When the (11-20) surface of Li2ZrMoO6 in R-3 (7.6 Å film) is calculated with HSE06@PBE, the theoretical smallest direct gap is 3.912 eV.
When a Bi-on-Si substitution (next to 4 C) in trigonal ordered Ge$_{0.5}$SiSn$_{0.5}$C in P3m1, No. 156 (on 1 of 8 sublattice sites) is calculated with LDA (remark: doubtful: it includes the strain energy of another functional's geometry), the substitution energy is 2.53 eV.
When the (110) facet of zinc-blende InP (12.5 Å thick) is calculated with PW91, the ionization energy is 5.21 eV. As measured, the (110) surface of InP (F-43m) has an ionisation energy of 5.85 eV ((110) face, photoemission).
We ran LDA on rhombohedral ordered KBa$_{1.5}$Sr$_{1.5}$ in R3m, No. 160 and found that its density of states within about 0.4 eV of the Fermi level is 1.414 states/eV per atom.
When an In-on-Sn substitution in orthorhombic SnAg$_6$Sb in Pmm2, No. 25 (on 1 of 4 sublattice sites) is calculated with PBE, the lattice constant a is 4.848 Å, the lattice constant b is 6.103 Å, the lattice constant c is 5.303 Å, the mean distance from the doped site to its 12 nearest neighbours is 3.015 Å and the change in volume per atom is -0.277 %.
We ran AM05 on Ge4SnSiN8 in R3m and found that its theoretical widest gap near the Fermi level is 1.443 eV and its theoretical gap between filled and empty levels is 1.443 eV.
We ran PBE on the (001) facet of tetragonal MoW$_2$ in I4/mmm, No. 139 (14.2 Å thick) and found that its density of states within about 0.2 eV of the Fermi level is 0.828 states/eV per atom.
When the (110) facet of zinc-blende AlAs in F$\bar{4}$3m, No. 216 (6.1 Å thick) is calculated with PW91, the electron affinity is 5.04 eV. When AlAs (zincblende, F-43m) is measured, the electron affinity is 3.5 eV (298 K).
When monoclinic ordered InP$_{0.6}$As$_{0.4}$ in Cm, No. 8 is calculated with r2SCAN, the lattice constant a is 7.329 Å, the lattice constant b is 21.16 Å and the lattice constant c is 4.230 Å.
When tetragonal ordered HfTa$_{0.5}$Nb$_{0.5}$C$_2$ in P4/mmm, No. 123 is calculated with PET-MAD-S 1.6 (machine-learned potential), the elastic constant C44 is 128.0 GPa.
When the (110) facet of rock-salt TlBr in Fm$\bar{3}$m, No. 225 (9.3 Å thick) is calculated with PBEsol, the electron affinity is 2.76 eV.
When a Ca-on-Sc substitution in hexagonal ScRbO$_2$ in P6$_3$/mmc, No. 194 (doped with 12.5% calcium and biaxially strained by -4.5% in the (0001) plane) is calculated with LDA (remark: doubtful), the net spin moment of the cell is 0.000 μB and the largest spin moment on one atom is 0.000 μB.
When the (100) facet of tetragonal VTiO$_4$ in I$\bar{4}$m2, No. 119 (5.7 Å thick) is calculated with LDA, the net moment is 0.13 μB/atom.
We ran PBEsol on the (11$\bar{2}$0) facet of trigonal InAgSe$_2$ in P3m1, No. 156 (6.4 Å thick) and found that its electron affinity is 4.58 eV.
We ran rev-vdW-DF2 on a free-standing 2D crystal of monoclinic ordered Sn$_{0.5}$Ge$_{0.5}$SSe in C2/m, No. 12 (2-layer stack) (remark: doubtful: the gap is so narrow that the bands may be crossed or inverted) and found that its theoretical band gap is 0.08 eV.
When the (110) surface of MnFe2Si in Fm-3m (7.7 Å film) is calculated with PBEsol (remark: doubtful), the theoretical band gap is 0.00 eV.